Computed values

Compound; Space group; System; Method; Remark; Result; lab value
Pb2Ge3; R3m, #160; -; GGA-PBEsol; -; bulk modulus 44 GPa; -
ordered AgBiSe0.5Te1.5; C2/m, #12; -; r2SCAN meta-GGA; -; mean Bi-site bond distance (CN = 4) 3.063 Å; -
Ti2Si5C7; R3m, #160; -; GGA-PBEsol; doubtful; static dielectric constant 16.2; -
AuGaTe2; I-42d, #122; -; rSCAN; doubtful: it includes the strain energy of another functional's geometry; ΔH_f -0.29 eV per atom; -
BaLaMg2; P4/mmm, #123; -; HSE06 hybrid DFT; -; average volume per atom 36.1 Å³ per atom; -
ordered Ga0.4Al0.6As0.6Sb0.4; Imm2, #44; +3% biaxial strain parallel to (001), zero out-of-plane strain; MACE-MPA-0+D3(BJ) (machine-learned potential); -; "strain energy 18.71 meV atom⁻¹; average in-plane stress (tensile positive) 3.727 GPa"; -
BNbO4; F-43m, #216; -; GGA-PBEsol; -; "softest optical mode frequency at q = 0 (negative if unstable) 44.53 cm-1; ε_∞ (isotropic average) 2.831; long-wavelength index of refraction (isotropic average) 1.683; Δn (n_e − n_o) 0.000"; -
Y2IrNi3; R-3m, #166; -; PBEsol+DMFT; -; "maximum dynamically screened moment of a d shell in the paramagnetic state 0.096 μ_B; maximum instantaneous local moment of a d shell 1.034 μ_B; quasi-particle mass in units of the bare band mass 1.327"; -
In6P5As; Pmm2, #25; -; r2SCAN meta-GGA; -; "calculated density 4.854 g/cm3; mean distance to the closest neighbouring atom 2.564 Å; unit-cell parameter a 4.201 Å; lattice parameter b 12.61 Å; length of lattice vector c 5.934 Å; mean In-site bond distance (CN = 4) 2.572 Å"; -
Ca2C3; Pnnm; -; r2SCAN meta-GGA; -; average volume per atom 17.0 Å³ per atom; -
HfTaPt10; C2/m, #12; -; CHGNet 0.3.0 (machine-learned potential); -; average volume per atom 16.0 Å³ per atom; -
ordered Rb2S0.5Se0.5; P4/mmm, #123; -; HSE06 hybrid DFT; -; calculated E_g 2.79 eV; -
LiGe2H3O5; P1, #1; -; HSE06 hybrid DFT; -; calculated E_g 3.58 eV; -
AuInSn; P4/nmm, #129; -; HSE06 hybrid DFT; -; ΔH_f -0.07 eV per atom; -
AuCu; P213; -; r2SCAN meta-GGA; -; DOS near E_F (about ±0.2 eV) 0.325 states/eV per atom; -
Be5NbO6; C2/m, #12; -; SevenNet-l3i5 (machine-learned potential); -; ΔH_f -1.85 eV per atom; -
thallium(I) tungstate (Tl2WO4); I-42m, #121; -; HSE12; -; average volume per atom 27.8 Å³ per atom; -
BaMoRuAs2; I-4m2, #119; -; GGA-PBEsol; without LO-TO splitting; highest Γ-point phonon frequency 269 cm-1; -
SrAg2GaSn; Imm2, #44; -; GGA-PBEsol; -; "unit-cell parameter a 4.334 Å; lattice parameter b 4.479 Å; length of lattice vector c 11.70 Å; calculated density 7.189 g/cm3; mean distance to the closest neighbouring atom 2.770 Å"; -
Cd3BAsO3; P6_3/mmc, #194; -; PBEsol+D3(BJ); -; calculated E_g 0.00 eV; -
BeZnB; F-43m, #216; -; vdW-DF2; -; "C44 62.86 GPa; direction-averaged Drude plasma frequency 8.166 eV; product of resistivity and electron mean free path, averaged over directions 7.223 10⁻¹⁶ Ω m²; Hill-averaged Poisson ratio 0.254; longitudinal wave velocity of the polycrystalline aggregate 6.865 km/s; speed of sound (shear waves, polycrystal) 3.940 km/s"; -
LiRuIn2; Fm-3m, #225; -; GAM; -; "DOS near E_F (about ±0.2 eV) 0.546 states/eV per atom; mean Fermi speed 5.947 10⁵ m/s"; -
AlBAs2; P-4m2; -1% biaxial strain in the (100) plane; HSE06 hybrid DFT; -; calculated E_g 1.16 eV; -
InBr; Cmcm; on the lattice of InI; HSE06 hybrid DFT; -; calculated E_g (direct) 2.518 eV; unstrained InBr (Cmcm): smallest direct gap = 2.33 eV (2 K, polarised reflection)